[r²SCAN] cubic Laves phase Cr2Nb, +2.4% uniaxial strain along [110] (remark: without LO-TO splitting): highest optical phonon frequency at Γ = 403 cm⁻¹
[PET-OMat-S (machine-learned potential)] Tl2MgSiTe4 in I-42m (remark: without LO-TO splitting): highest optical phonon frequency at Γ = 336 cm⁻¹
[r²SCAN] TiZr3O8 in P-43m, +0.8% biaxial strain in the (001) plane (remark: without LO-TO splitting): highest optical phonon frequency at Γ = 737 cm⁻¹
[r²SCAN] Ga2O3 in R-3 (remark: without LO-TO splitting): highest optical phonon frequency at Γ = 691 cm⁻¹ [measured: Ga2O3 (C2/m): highest zone-centre phonon = 767 cm⁻¹ (at room temperature, by Raman scattering, on a single crystal)]
[PET-MAD-S 1.6 (machine-learned potential)] Au5ZrP in P4/mmm (remark: without LO-TO splitting): highest optical phonon frequency at Γ = 177 cm⁻¹
[rVV10] Ge6SSeTe4 in P3m1, -2% biaxial strain in the (0001) plane (remark: without LO-TO splitting): highest optical phonon frequency at Γ = 227 cm⁻¹
[PBEsol] BiAuCa2 in Fm-3m (remark: without LO-TO splitting): highest optical phonon frequency at Γ = 175 cm⁻¹
[MACE-MPA-0 (machine-learned potential)] Mo2Ti3Nb4 in P-3m1 (remark: without LO-TO splitting): highest optical phonon frequency at Γ = 250 cm⁻¹